{"compound": "Fe8CoRuRh6", "space_group": "Pm-3m", "system": "(211)-oriented surface", "method": "DFT (r2SCAN)", "surface energy [J/m^2]": 2.46}
{"compound": "TcO3", "space_group": "Pnma", "method": "DFT (r2SCAN)", "remark": "the magnetic order is undecided", "magnetic moment [μB/atom]": 0.00}
{"compound": "LiMnO2", "space_group": "P21/c", "experiment": "LiMnO2 (Pmmn): ordered moment 3.69 μB (for Mn, 11 K, neutron powder diffraction)", "method": "r2SCAN+U", "maximum atomic magnetic moment μ_max [μ_B]": 3.31, "μ_0M_s [T]": 0.00, "magnetic energy difference ΔE = E_other − EFM (lowest-energy other order) [meV per magnetic atom]": -22.3}
{"compound": "Sr3Al5P", "space_group": "P21/m", "method": "DFT (r2SCAN)", "E_f [eV atom⁻¹]": -0.51}
{"compound": "Ca3Ru2O7", "space_group": "Cmc21", "method": "DFT (r2SCAN)", "remark": "the magnetic order is undecided", "magnetic moment [μB/atom]": 0.33}
{"compound": "FeCuC", "space_group": "C2/m", "method": "DFT (r2SCAN)", "E_f [eV atom⁻¹]": 0.10}
{"compound": "K2PdH4", "space_group": "I4/mmm", "method": "DFT (r2SCAN)", "magnetic moment [μB/atom]": 0.00}
{"compound": "Mg3V2O5", "space_group": "C2/m", "system": "transition: Néel", "method": "HSE06 fit to orders", "Weiss temperature θ from exchange constants fitted to HSE06 spin-configuration energies [K]": -1190}